DFT results

formula  space group  system  theory  remark  result  measured
rhombohedral KLu2NbO6  R3  -  DD-RSH-CAM  -  calculated band gap 6.78 eV  -
monoclinic Os2O5  C2/m  -  TM  -  formation energy -0.77 eV per atom  -
HgSiSbH  P3m1  -  r2SCAN+rVV10  -  calculated band gap 1.52 eV  -
rhombohedral Sn3Si4Ge7  R3m  -  LDA+SOC  -  density of states within about 0.4 eV of the Fermi level 0.102 states/eV per atom  -
LaZnGa2  P4/mmm  -  WC  -  volume 21.2 Å³ per atom  -
orthorhombic nickel disilicide  Cmce  -  rVV10  -  formation energy -0.18 eV per atom  NiSi2 (Fm-3m): formation enthalpy -85.8 kJ/mol
tetragonal MgWRu2  P4/mmm  -  r2SCAN  -  density 11.44 g/cm³; mean distance to the nearest neighbour 2.658 Å; lattice constant a 3.087 Å; lattice constant c 6.253 Å; mean distance from the W site to its 8 nearest neighbours 2.630 Å  -
Cu2ScAlCl8  C2  -  r2SCAN  -  static dielectric constant 4.8  -
rhombohedral CoGaF6  R-3  -  PBEsol  doubtful: two programs disagree under PBEsol  density of states within about 0.2 eV of the Fermi level 0.758 states/eV per atom  -
rhombohedral LuCuO2  R-3m  -  LDA  -  volume 14.0 Å³ per atom  -
zinc-blende aluminium nitride  -  +2% biaxial strain in the (001) plane, other dimensions held  LDA  -  energy relative to the unstrained cell 11.37 meV/atom; mean in-plane stress, positive in tension 8.605 GPa  -
orthorhombic LiLa2O3H  Immm  -  HSE06  -  calculated smallest direct gap 3.972 eV  -
orthorhombic SrCa3S4  Cmmm  -  r2SCAN+D3(BJ)-ATM  -  volume 23.9 Å³ per atom  -
hexagonal CsRbLa2O4  P-6m2  -  HSE06  -  calculated smallest direct gap 4.436 eV  -
Co2RuSn  Fm-3m  -  r2SCAN  without LO-TO splitting  highest zone-center phonon frequency 224 cm⁻¹  -
cubic CuAg3Br4  P-43m  -  r2SCAN  -  formation energy -0.49 eV per atom  -
CdSnO3  P21/m  -2.25% uniaxial strain along [010]  HSE06  -  calculated smallest direct gap 2.434 eV  unstrained CdSnO3 (Pnma): optical gap 3.0 eV (at an unstated temperature)
tetragonal Ta8Ni3C  P422  -  OFR2  doubtful: it includes the strain energy of another functional's geometry  formation energy -0.20 eV per atom  -
orthorhombic Co2Pd3Pt3  Fmmm  -  optB86b-vdW  -  net magnetic moment 0.75 μB per atom  -
Sc6TaO12  R-3  -  r2SCAN  doubtful: the average over energy may be far from the value at the Fermi level itself, and can even change the other way  density of states within about 0.4 eV of the Fermi level 0.584 states/eV per atom  -
hexagonal LiSrP  P-6m2  +2.4% biaxial strain in the (11-20) plane  HSE06  -  calculated smallest direct gap 1.720 eV; energy relative to the unstrained cell 8.176 meV/atom; mean in-plane stress, positive in tension 2.320 GPa  -
SrCaGe  F-43m  -  LDA  -  mean electron effective mass 0.47 electron masses  -
Mg2Ga2Se3Te2  P-3m1  -  PET-OMAD-S+D3(BJ) (machine-learned potential)  -  elastic constant C44 19.44 GPa; Poisson's ratio (Hill average) 0.284  -
hexagonal SrAu2Al3  P6/mmm  -  MS-B86bl  -  density of states within about 0.2 eV of the Fermi level 0.343 states/eV per atom  -